Computed values

rev-vdW-DF2 predicts that CsBi<sub>3</sub>Se<sub>5</sub> (cesium bismuth selenide) (Pnma) has a unit-cell edge length a of 22.577 Å, a b of 4.171 Å and a lattice constant c of 12.473 Å. Experiment gives it a = 22.74, b = 4.171, c = 12.472 Å (293 K, diffraction, on the paper's own axes).

HSE06+D3 predicts that CeCo3B2 (P6/mmm) has a total magnetic moment per atom of 0.04 μB/atom.

DD-RSH-CAM with spin-orbit coupling predicts that BaV<sub>2</sub>O<sub>5</sub>(SeO<sub>3</sub>) (Pnma) (at the r2SCAN geometry) has a calculated energy gap of 4.65 eV. When BaV2O5(SeO3) (Pnma) is measured, the band gap is 2.13 eV (powder, UV-vis diffuse reflectance).

HSE06+D3 predicts that L21 Cu<sub>2</sub>MnAl has a volume of 12.8 Å³/atom. Measurements on it find a volume of 13.17 Å³/atom (diffraction).